Computed values

formula & space group & functional & bulk modulus [GPa] & observed \\
\hline
Th2NiP2 & P63/mmc & r2SCAN & 136 & - \\
CaZn2N2 & P-3m1 & r2SCAN & 135 & - \\
Ag₈Cd₁₆AuAl₇O₃₂ & No. 5 & r2SCAN & 73 & - \\
FeNi₇ & No. 123 & r2SCAN & 214 & - \\
ScHf6N & C2/c & r2SCAN+rVV10 & 121 & - \\
CsGdSiS₄ & No. 19 & r2SCAN & 24 & - \\
LaCoB & No. 129 & r2SCAN+rVV10 & 68 & - \\
skippenite (Bi₂TeSe₂) & - & r2SCAN+D4 & 31 & - \\
Ti4GeC3 & P63/mmc & r2SCAN & 201 & - \\
BaAu₂SnS₄ & No. 20 & r2SCAN & 33 & - \\
LiSmO₂ & No. 14 & r2SCAN & 121 & - \\
Li₂GeTeO₆ & No. 146 & r2SCAN & 92 & - \\
YScZn & No. 129 & r2SCAN & 61 & - \\
Na₅TbMo₄O₁₆ & No. 88 & r2SCAN & 56 & - \\
LiTlTe₂ & No. 122 & r2SCAN+rVV10 & 26 & - \\
cinnabar-type mercury selenide & - & r2SCAN & 16 & HgSe (zinc blende, F-43m): bulk modulus = 51.6 GPa (high-pressure elastic constant measurement) \\
LaAg2Si2 & I4/mmm & r2SCAN & 97 & - \\
Hf2NbGe2 & P4/mbm & r2SCAN & 159 & - \\
Mn₂Te₃O₈ & No. 15 & r2SCAN+U & 43 & - \\
Mg₃MoN₄ & No. 31 & r2SCAN & 128 & - \\
LaIr2O6 & P-31m & r2SCAN & 151 & - \\
Er2Co2Sn & Immm & r2SCAN & 89 & - \\
Hf₂TaMn₃ & No. 194 & r2SCAN+rVV10 & 109 & - \\
PmPd2Au4 & I4/mmm & r2SCAN & 138 & - \\
pyrochlore Y₂Cr₂O₇ & - & r2SCAN & 210 & - \\
Zr2CuAl5 & I4/mmm & r2SCAN & 116 & - \\
SrAl₂Ge₂ & No. 164 & r2SCAN+rVV10 & 63 & - \\
AcZnGa₃ & No. 107 & r2SCAN+rVV10 & 75 & - \\
CoCr₂Se₄ & No. 12 & r2SCAN & 67 & - \\
Na₂ZnSnS₄ & No. 7 & r2SCAN & 34 & - \\
Bi₅Cu₄S₁₀ & No. 12 & r2SCAN+rVV10 & 54 & - \\
Ca₂RhZn₆ & No. 166 & r2SCAN & 75 & - \\